Calculated properties

| formula | space group | system | lab value | theory | result |
|---|---|---|---|---|---|
| rhombohedral AlSc3O6 | R-3, rhombohedral | using the AlIn3O6 cell parameters | - | LDA | mean electron mass 2.45 m_e |
| MgO | Fm-3m | - | volume = 9.34 Å³/atom (diffraction) | GGA-PBEsol | volume 9.4 Å³/atom |